MgZn$_3$Se$_4$ [P3m1], keeping the MgZn$_3$S$_4$ lattice
functional: GW (G0W0 from r2SCAN)
theoretical direct gap E$_g$,dir: 3.550 eV

Cd3HgTe4 [R3m]
functional: SG4
theoretical direct gap E$_g$,dir: 0.196 eV
measured: Cd0.75Hg0.25Te (alloy, F-43m): optical gap 1.03 eV (film, electrodeposited, annealed at 300 C, optical absorption)

Cu2Ga2STe3 [C2], -1% biaxial strain in the (001) plane
functional: HSE
theoretical direct gap E$_g$,dir: 1.497 eV
strain energy per atom: 1.514 meV atom⁻¹
direction-averaged in-plane stress σ$_{ip}$ (positive for tension): -0.982 GPa

MoS3 [P63]
functional: HSE
theoretical direct gap E$_g$,dir: 1.133 eV

AuSbO$_4$ [I$\bar{4}$]
functional: mBEEF
theoretical direct gap E$_g$,dir: 2.549 eV

hexagonal Al$_4$SiC$_4$, +2.25% strain along [11$\bar{2}$0], no Poisson relaxation
functional: GGA-PBEsol
theoretical direct gap E$_g$,dir: 1.671 eV
measured: unstrained Al4SiC4 (hexagonal wurtzite-type Al4SiC4, P63mc): smallest direct gap 3.2 eV (phase modulated spectroscopic ellipsometry)

scheelite-type YAsO$_4$
functional: evGW@r2SCAN
theoretical direct gap E$_g$,dir: 7.793 eV

Cs4Li4PoTe3 [I4mm]
functional: DD-r2SCANH
theoretical direct gap E$_g$,dir: 3.780 eV

Cu2HgSnS4 [I-42m], -1.5% biaxial strain in the (001) plane
functional: r2SCANh
theoretical direct gap E$_g$,dir: 0.641 eV
measured: unstrained Cu2HgSnS4 (I-42m): band gap 0.83 eV (powder, UV/Vis/NIR diffuse reflectance)

CsAuCl$_6$ [R$\bar{3}$]
functional: HSE
theoretical direct gap E$_g$,dir: 2.394 eV

Al4PAs2Sb [R3m]
functional: M08-HX
theoretical direct gap E$_g$,dir: 3.609 eV

BSb [P4$_2$/mnm]
functional: optB88-vdW
theoretical direct gap E$_g$,dir: 0.842 eV

ScNaTe$_2$ [P$\bar{4}$2$_1$m], keeping the ScAgTe$_2$ lattice
functional: GW (G0W0 from r2SCAN)
theoretical direct gap E$_g$,dir: 1.602 eV

AlN [F-43m], -3% uniaxial strain along [110], other dimensions held
functional: HSE
theoretical direct gap E$_g$,dir: 5.708 eV
strain energy per atom: 13.40 meV atom⁻¹
applied uniaxial stress (σ > 0 for tension): -13.99 GPa
measured: AlN (F-43m): smallest direct gap 5.93 eV (film, spectroscopic ellipsometry)

RbLiBr$_2$ [Immm], at 3 GPa
functional: DD-RSH-CAM
theoretical direct gap E$_g$,dir: 7.379 eV

Cu$_2$O$_3$ [Fdd2], keeping the Ag$_2$O$_3$ lattice
functional: PBEsol0
theoretical direct gap E$_g$,dir: 1.985 eV

pyrophyllite dehydroxylate (Al$_2$Si$_4$O$_{11}$)
functional: HSE06+D3(BJ)
theoretical direct gap E$_g$,dir: 6.181 eV

Cd2PbS3 [P63mc]
functional: r2SCANh
theoretical direct gap E$_g$,dir: 2.475 eV

RbB$_3$S$_5$ [P1]
functional: HSE
theoretical direct gap E$_g$,dir: 3.575 eV

Ag$_2$Sc$_2$S$_3$Se [C2], (001) biaxial strain, ε = -2%
functional: HSE
theoretical direct gap E$_g$,dir: 3.062 eV

Cd$_2$Al$_2$Se$_3$Te$_2$ [P$\bar{3}$m1], keeping the Mg$_2$Al$_2$Se$_3$Te$_2$ lattice
functional: LDA+U
theoretical direct gap E$_g$,dir: 0.788 eV

MgCdSTe [R3m], (0001) biaxial strain, ε = +2%
functional: r²SCAN
theoretical direct gap E$_g$,dir: 1.409 eV

Mg$_2$SnZnO$_4$ [Pmm2]
functional: HSE
theoretical direct gap E$_g$,dir: 2.338 eV

VOsSb [F$\bar{4}$3m]
functional: AM05
remark: doubtful: the gap is so narrow that the bands may be crossed or inverted
theoretical direct gap E$_g$,dir: 1.052 eV

AgScI$_4$ [I$\bar{4}$], at 3 GPa
functional: HISS
theoretical direct gap E$_g$,dir: 4.072 eV

kesterite Ag$_2$ZnSnTe$_4$
functional: HSE
theoretical direct gap E$_g$,dir: 0.903 eV
directionally averaged hole effective mass (harmonic mean): 0.192 m0

SrSn$_2$S$_3$ [I4/mmm]
functional: HSE
remark: doubtful
theoretical direct gap E$_g$,dir: 0.522 eV

Hf2TiGeO8 [Cmmm], on the lattice of Hf2SnGeO8
functional: HSE
theoretical direct gap E$_g$,dir: 3.224 eV

chalcopyrite AgInS$_2$ [I$\bar{4}$2d], uniaxial strain ∥ [100]: +2%
functional: HSE
theoretical direct gap E$_g$,dir: 1.512 eV
strain energy per atom: 0.897 meV atom⁻¹
applied uniaxial stress (σ > 0 for tension): 0.590 GPa
measured: unstrained AgInS2 (chalcopyrite, I-42d): band gap 1.9 eV

CdSbO$_2$F [P2$_1$/m], (100) biaxial strain, ε = -0.5%
functional: rVV10
theoretical direct gap E$_g$,dir: 2.146 eV

CsHS [P2$_1$/m], (010) biaxial strain, ε = +1%
functional: HLE17
theoretical direct gap E$_g$,dir: 4.485 eV

ZrMo2O8 [C2/m], +2.25% shear strain between [100] and [010]
functional: HSE06+D3(BJ)
theoretical direct gap E$_g$,dir: 4.755 eV
strain energy per atom: 1.013 meV atom⁻¹
shear stress component: 0.950 GPa